Simulation summary

Formula & Space group & Case & experiment & Method & Remark & Result \\
\hline
monoclinic Nb$_{2}$VRe & P2/m & - & - & DFT (r2SCAN) & doubtful: it includes the strain energy of another functional's geometry & formation energy from the elements -0.16 eV per atom \\
trigonal ordered MoS$_{0.5}$Se$_{1.5}$ & P3m1 & - & - & PBE+D3(BJ) & without LO-TO splitting & highest-frequency Γ mode without LO–TO splitting 432 cm⁻¹ \\
trigonal InGa$_{2}$P$_{3}$ & P3m1 & - & - & DFT-PBE & - & wavenumber of the lowest-lying optical phonon at the Brillouin zone centre (negative if imaginary) 57.21 cm⁻¹ \\
trigonal ordered In$_{0.5}$Ga$_{0.5}$As$_{0.5}$Sb$_{0.5}$ & P3m1 & (0001) in-plane biaxial strain of +0.5% & - & DFT-PBE & - & a-axis length 4.393 Å; c-axis lattice parameter 7.247 Å; mass per unit volume 5.227 g cm⁻³; average nearest-neighbor distance ⟨d$_{NN}$⟩ 2.662 Å; shortest Sb nearest-neighbour distance 2.700 Å; longest Sb bond length in the first coordination shell 2.786 Å \\
ZnSnO2 & Pmm2 & at 6 GPa & - & PBE0@PBE & - & calculated smallest direct gap 2.285 eV \\
orthorhombic SiZrO$_{4}$ & Pmmn & - & - & GW (G0W0 from PBEsol) & - & calculated smallest direct gap 4.003 eV \\
trigonal VSiC$_{2}$ & P3m1 & - & - & DFT-PBEsol & - & average v$_{F}$ 2.336 10⁵ m/s; spin polarization near the Fermi level -7.03 %; highest spin moment of any atom 0.193 Bohr magnetons \\
Ga8SnGeO16 & P-1 & -2% biaxial strain in the (010) plane & - & SCAN & doubtful & harmonic mean of the directional hole effective masses 3.161 m_0 \\
monoclinic TlInN$_{2}$ & Cm & - & - & DFT-PBEsol & - & formation energy from the elements 0.40 eV per atom \\
rutile NiF2 & P42/mnm & - & volume = 11.11 Å³/atom (diffraction) & DFT-PBE & - & average volume per atom 11.5 Å³/atom \\
tetragonal ordered InAs$_{0.5}$Sb$_{0.5}$ & P-4m2 & (100) in-plane biaxial strain of -2.25% & - & DFT (LDA) & - & average volume per atom 29.8 Å³/atom \\
InAs & - & - & volume = 27.79 Å³/atom (diffraction) & PBE+D3(BJ) & - & average volume per atom 28.6 Å³/atom \\
trigonal ordered Ga$_{0.625}$Al$_{0.375}$Se$_{0.75}$S$_{0.25}$ & P3m1 & (0001) in-plane biaxial strain of -1% & - & DFT (LDA) & - & harmonic mean of the directional hole effective masses 0.329 m_0 \\
trigonal InGa$_{2}$BN$_{4}$ & P3m1 & external pressure of 8 GPa & - & LAK & - & calculated smallest direct gap 1.633 eV \\
trigonal Mg$_{2}$ZnO$_{3}$ & P-3m1 & -3.6% strain along the [0001] axis, no transverse cell relaxation & - & RPBE+D4 & - & wavenumber of the lowest-lying optical phonon at the Brillouin zone centre (negative if imaginary) 153.9 cm⁻¹; orientationally averaged electronic relative permittivity ε$_{r}$,∞ 3.692; orientationally averaged refractive index in the long-wavelength limit 1.921; Δn (n$_{e}$ − n$_{o}$) -0.036 \\
ordered Zr$_{0.5}$Ti$_{0.5}$Te$_{2}$ & - & freestanding sheet, under an in-plane biaxial strain of +1.2% & - & hybrid DFT (HSE06) & - & work function φ 4.87 eV \\
monoclinic Sr$_{4}$RhTaO$_{8}$ & C2/m & [100], [010] shear strain component = +4.5% & - & SevenNet-0 (machine-learned potential) & - & strain energy 4.359 meV atom⁻¹; τ$_{shear}$ 2.127 GPa \\
TiCo4Al8 & I4/mmm & - & - & SevenNet-0 (machine-learned potential) & - & K$_{0}$ 132 GPa \\
cubic SrLaZnSbO$_{6}$ & F-43m & - & - & DFT-PBEsol & - & formation energy from the elements -2.34 eV per atom \\
spinel CdAl2O4 & Fd-3m & - & - & DFT-PBE & - & average volume per atom 10.9 Å³/atom \\
rock-salt SrSe & Fm-3m & (001) in-plane biaxial strain of +1% & - & GLLB-SC & doubtful & m$_{e}$* 0.41 m_0 \\
monoclinic ScCu$_{2}$AlO$_{4}$ & C2/m & [010], [100] shear strain component = +6.75% & - & mBJ & - & calculated bandgap energy 2.16 eV \\
tetragonal ordered Ge$_{0.5}$Si$_{2.5}$N$_{4}$ & I-4 & (110) in-plane biaxial strain of -1% & - & GLLB-SC & - & m$_{e}$* 0.69 m_0 \\
tetragonal ordered In$_{0.75}$Ga$_{0.25}$P & P-4m2 & (001) in-plane biaxial strain of -0.8% & - & GFN1-xTB (tight binding) & - & average volume per atom 25.1 Å³/atom \\